Simulation summary

## ζ-Ti4N3
PET-MAD-S 1.6 (machine-learned potential) results
elastic modulus C44: 99.25 GPa
Hill-averaged Poisson ratio: 0.263
longitudinal sound velocity v_l (polycrystalline): 8.416 km s⁻¹
S-wave velocity of the polycrystalline material: 4.770 km s⁻¹
Debye temperature Θ_D from the average sound velocity: 715.7 K

## ordered Si0.5Ge0.5 in P3m1, #156
GFN1-xTB (tight binding) results
elastic modulus C44: 31.34 GPa
Hill-averaged Poisson ratio: 0.286
empirical Vickers hardness estimate: 5.741 GPa
longitudinal sound velocity v_l (polycrystalline): 5.928 km s⁻¹
S-wave velocity of the polycrystalline material: 3.245 km s⁻¹
Debye temperature Θ_D from the average sound velocity: 377.9 K

## FeCo4In5 in P4/mmm, #123
SevenNet-l3i5 (machine-learned potential) results
elastic modulus C44: 49.23 GPa
Hill-averaged Poisson ratio: 0.412

## FeS in P63/mmc, #194
hybrid DFT (HSE06) results
elastic modulus C44: 99.80 GPa
Hill-averaged Poisson ratio: 0.247
longitudinal sound velocity v_l (polycrystalline): 6.721 km s⁻¹
S-wave velocity of the polycrystalline material: 3.897 km s⁻¹
Debye temperature Θ_D from the average sound velocity: 546.4 K
expt.: FeS (P4/nmm): Debye temperature = 253.7 K (single crystal, calorimetric, T^3 term of heat capacity)

## SrZrWO6 in P312, #149
PET-OMat-S (machine-learned potential) results
elastic modulus C44: 32.40 GPa
Hill-averaged Poisson ratio: 0.304
longitudinal sound velocity v_l (polycrystalline): 5.080 km s⁻¹
S-wave velocity of the polycrystalline material: 2.694 km s⁻¹
Debye temperature Θ_D from the average sound velocity: 361.9 K

## LiAg4Zn4 in I4/mmm
MACE-MPA-0 (machine-learned potential) results
elastic modulus C44: 38.13 GPa
Hill-averaged Poisson ratio: 0.356
longitudinal sound velocity v_l (polycrystalline): 3.496 km s⁻¹
S-wave velocity of the polycrystalline material: 1.654 km s⁻¹
Debye temperature Θ_D from the average sound velocity: 220.4 K

## Cu5Ni7 in P3m1
PET-OMat-S (machine-learned potential) results
elastic modulus C44: 51.46 GPa
Hill-averaged Poisson ratio: 0.328
longitudinal sound velocity v_l (polycrystalline): 5.498 km s⁻¹
S-wave velocity of the polycrystalline material: 2.780 km s⁻¹
Debye temperature Θ_D from the average sound velocity: 415.4 K

## LaYCu2O4 in P-3m1
SevenNet-l3i5 (machine-learned potential) results
elastic modulus C44: 11.44 GPa
Hill-averaged Poisson ratio: 0.385
longitudinal sound velocity v_l (polycrystalline): 5.294 km s⁻¹
S-wave velocity of the polycrystalline material: 2.291 km s⁻¹
Debye temperature Θ_D from the average sound velocity: 299.2 K

## Y2Cu2Te in P-6m2, #187
PET-OMat-S (machine-learned potential) results
elastic modulus C44: 24.26 GPa
Hill-averaged Poisson ratio: 0.351
longitudinal sound velocity v_l (polycrystalline): 4.003 km s⁻¹
S-wave velocity of the polycrystalline material: 1.917 km s⁻¹
Debye temperature Θ_D from the average sound velocity: 224.6 K

## Fe6GaCd in P4/mmm, on the lattice of Fe6GaIn
PET-OMat-S (machine-learned potential) results
elastic modulus C44: 94.67 GPa
Hill-averaged Poisson ratio: 0.324

## Cd2InVAs4 in I-4, #82
PET-OMat-S (machine-learned potential) results
elastic modulus C44: 13.06 GPa
Hill-averaged Poisson ratio: 0.390
longitudinal sound velocity v_l (polycrystalline): 3.558 km s⁻¹
S-wave velocity of the polycrystalline material: 1.512 km s⁻¹
Debye temperature Θ_D from the average sound velocity: 168.9 K

## Mg2CoAl in P63/mmc
PET-OMat-S (machine-learned potential) results
elastic modulus C44: 50.56 GPa
Hill-averaged Poisson ratio: 0.289
longitudinal sound velocity v_l (polycrystalline): 5.966 km s⁻¹
S-wave velocity of the polycrystalline material: 3.248 km s⁻¹
Debye temperature Θ_D from the average sound velocity: 420.9 K

## TiAgCuAl in F-43m, #216
DFT-PBEsol results
elastic modulus C44: 84.16 GPa
Hill-averaged Poisson ratio: 0.366

## EuCo4P3 in P4/mmm, #123, on the lattice of EuCu4P3
SevenNet-0 (machine-learned potential) results
elastic modulus C44: 25.54 GPa
Hill-averaged Poisson ratio: 0.231
longitudinal sound velocity v_l (polycrystalline): 2.915 km s⁻¹
S-wave velocity of the polycrystalline material: 1.723 km s⁻¹
Debye temperature Θ_D from the average sound velocity: 229.8 K

## Fe5CoNi in R3m
MEAM (force field) results
elastic modulus C44: 45.14 GPa
Hill-averaged Poisson ratio: 0.363
longitudinal sound velocity v_l (polycrystalline): 5.615 km s⁻¹
S-wave velocity of the polycrystalline material: 2.601 km s⁻¹
Debye temperature Θ_D from the average sound velocity: 385.7 K

## HfS in P63/mmc, #194
SevenNet-0 (machine-learned potential) results
elastic modulus C44: 59.39 GPa
Hill-averaged Poisson ratio: 0.319
longitudinal sound velocity v_l (polycrystalline): 4.699 km s⁻¹
S-wave velocity of the polycrystalline material: 2.424 km s⁻¹
Debye temperature Θ_D from the average sound velocity: 313.9 K

## LiTmSe2 in R-3m
SevenNet-l3i5 (machine-learned potential) results
elastic modulus C44: 12.23 GPa
Hill-averaged Poisson ratio: 0.288
longitudinal sound velocity v_l (polycrystalline): 3.284 km s⁻¹
S-wave velocity of the polycrystalline material: 1.793 km s⁻¹
Debye temperature Θ_D from the average sound velocity: 210.1 K

## Ca3SiO5 in I4/mcm, #140
rigid-ion Morse (force field) results
elastic modulus C44: 66.70 GPa
Hill-averaged Poisson ratio: 0.263
longitudinal sound velocity v_l (polycrystalline): 7.055 km s⁻¹
S-wave velocity of the polycrystalline material: 3.999 km s⁻¹
Debye temperature Θ_D from the average sound velocity: 573.0 K

## ordered Mg0.375Zn0.625S0.75Se0.25 in P3m1, #156
PET-MAD-S 1.6 (machine-learned potential) results
elastic modulus C44: 21.01 GPa
Hill-averaged Poisson ratio: 0.318
longitudinal sound velocity v_l (polycrystalline): 5.237 km s⁻¹
S-wave velocity of the polycrystalline material: 2.704 km s⁻¹
Debye temperature Θ_D from the average sound velocity: 324.1 K

## RbKCdTe in F-43m, #216
DFT (r2SCAN) results
elastic modulus C44: 11.04 GPa
Hill-averaged Poisson ratio: 0.258
longitudinal sound velocity v_l (polycrystalline): 2.604 km s⁻¹
S-wave velocity of the polycrystalline material: 1.488 km s⁻¹
Debye temperature Θ_D from the average sound velocity: 145.7 K

## MgLi2GeS4 in I-42m
MACE-MPA-0 (machine-learned potential) results
elastic modulus C44: 23.55 GPa
Hill-averaged Poisson ratio: 0.292
longitudinal sound velocity v_l (polycrystalline): 5.200 km s⁻¹
S-wave velocity of the polycrystalline material: 2.819 km s⁻¹
Debye temperature Θ_D from the average sound velocity: 339.0 K

## Pd5CuP in P4/mmm
SevenNet-l3i5 (machine-learned potential) results
elastic modulus C44: 40.40 GPa
Hill-averaged Poisson ratio: 0.347
longitudinal sound velocity v_l (polycrystalline): 4.602 km s⁻¹
S-wave velocity of the polycrystalline material: 2.226 km s⁻¹
Debye temperature Θ_D from the average sound velocity: 301.7 K

## Ruddlesden–Popper K3Cd2F7 in I4/mmm
PET-MAD-S 1.6 (machine-learned potential) results
elastic modulus C44: 15.03 GPa
Hill-averaged Poisson ratio: 0.320
longitudinal sound velocity v_l (polycrystalline): 4.629 km s⁻¹
S-wave velocity of the polycrystalline material: 2.383 km s⁻¹
Debye temperature Θ_D from the average sound velocity: 306.2 K

## Sc3Au4 in I4/mmm, #139, on the lattice of Sc3Cu4
MACE-MPA-0 (machine-learned potential) results
elastic modulus C44: 102.8 GPa
Hill-averaged Poisson ratio: 0.366

## MnFePdNi9 in P4mm, #99
PET-OMat-S (machine-learned potential) results
elastic modulus C44: 120.7 GPa
Hill-averaged Poisson ratio: 0.293
longitudinal sound velocity v_l (polycrystalline): 5.737 km s⁻¹
S-wave velocity of the polycrystalline material: 3.105 km s⁻¹
Debye temperature Θ_D from the average sound velocity: 457.9 K

## NdIrInGa4 in P4/mmm, #123
SevenNet-l3i5 (machine-learned potential) results
elastic modulus C44: 26.19 GPa
Hill-averaged Poisson ratio: 0.357
longitudinal sound velocity v_l (polycrystalline): 3.828 km s⁻¹
S-wave velocity of the polycrystalline material: 1.804 km s⁻¹
Debye temperature Θ_D from the average sound velocity: 222.6 K

## ordered Hg0.6Zn0.4Te in R3m, #160
Stillinger-Weber (force field) results
elastic modulus C44: 13.73 GPa
Hill-averaged Poisson ratio: 0.341
longitudinal sound velocity v_l (polycrystalline): 3.098 km s⁻¹
S-wave velocity of the polycrystalline material: 1.521 km s⁻¹
Debye temperature Θ_D from the average sound velocity: 161.1 K

## Cd6S5Se in P31m, #157
Stillinger-Weber (force field) results
elastic modulus C44: 37.09 GPa
Hill-averaged Poisson ratio: 0.228
longitudinal sound velocity v_l (polycrystalline): 4.748 km s⁻¹
S-wave velocity of the polycrystalline material: 2.819 km s⁻¹
Debye temperature Θ_D from the average sound velocity: 316.6 K

## PuCo3C in Pm-3m, #221
DFT-PBEsol results
elastic modulus C44: 6.15 GPa
largest local magnetic moment (spin contribution): 4.287 μ_B
Hill-averaged Poisson ratio: 0.462

## ordered Cd0.25Hg0.25Zn0.5S in I-42m, #121
MACE-MPA-0 (machine-learned potential) results
elastic modulus C44: 32.09 GPa
Hill-averaged Poisson ratio: 0.328
longitudinal sound velocity v_l (polycrystalline): 4.175 km s⁻¹
S-wave velocity of the polycrystalline material: 2.112 km s⁻¹
Debye temperature Θ_D from the average sound velocity: 247.1 K

## Zr6FeSb2 in P-62m, #189
MACE-MPA-0 (machine-learned potential) results
elastic modulus C44: 70.94 GPa
Hill-averaged Poisson ratio: 0.286
longitudinal sound velocity v_l (polycrystalline): 5.061 km s⁻¹
S-wave velocity of the polycrystalline material: 2.770 km s⁻¹
Debye temperature Θ_D from the average sound velocity: 332.1 K

## Sr2SiO4 in I4/mmm, #139
MACE-MPA-0 (machine-learned potential) results
elastic modulus C44: 81.45 GPa
Hill-averaged Poisson ratio: 0.236
longitudinal sound velocity v_l (polycrystalline): 6.833 km s⁻¹
S-wave velocity of the polycrystalline material: 4.015 km s⁻¹
Debye temperature Θ_D from the average sound velocity: 572.8 K